Simulation summary

## Ba2Nb5O9 (P4/mmm), +0.75% biaxial strain in the (100) plane
r2SCAN results
average volume per atom: 13.5 Å³ per atom
experiment: unstrained Ba2Nb5O9 (P4/mmm): volume 13.29 Å³/atom (diffraction)